Crystal, Symmetry, Case, experimental value, Theory, Remark, net magnetic moment μ [μ_B/atom]
Ru2CoPt4Cu, No. 123, (001) in-plane biaxial strain of -0.5%, -, DFT-HSE06, -, 1.01
trimanganese silicide (Mn3Si), No. 223, cell parameters taken from Mo3Si, -, DFT-r2SCAN, -, 2.75
Hf2VSe6, No. 12, -, -, TASK, -, 0.13
BaFePtP2, F222, "-4.5% uniaxial strain along [110], other dimensions held", -, HSE12, -, 0.00
Co2Pt, No. 63, ferromagnetic alignment, -, WC, -, 1.28
Ta2VSnSe8, P3m1, -1% uniaxial strain along [11-20], -, r2SCAN+rVV10, -, 0.10
Mn2CoS2O4, No. 8, uniaxial strain ∥ [010]: +1.6%, -, MS-B86bl, -, 0.72
USSe, Pnma, "+1.5% uniaxial strain along [100], other dimensions held", unstrained USSe (Pnma): saturation moment per atom = 0.5 μB (magnetisation), DFT-HSE06, -, 0.67
CuAl2-type iron digermanide, -, uniaxial strain ∥ [100]: +2%, -, DFT-PBEsol, -, 0.37
Co7Ni, No. 139, -, -, DFT-r2SCAN, -, 1.75
Cr3Au5, Cmmm, -3% biaxial strain in the (001) plane, -, DFT-PBEsol, not the ground state, 1.48
LiRuSi2O6, No. 146, -, -, DFT-HSE06, -, 0.10